How well do first-principles methods describe Yb2Sn (P63/mmc)?

Lattice constant c
- calculated, r2SCAN: 6.976 Å
- lab: 7.063 Å (diffraction)

Lattice constant a
- calculated, r2SCAN: 5.279 Å
- lab: 5.371 Å (diffraction)

Volume
- calculated, r2SCAN: 28 Å³/atom
- lab: 29.41 Å³/atom (diffraction)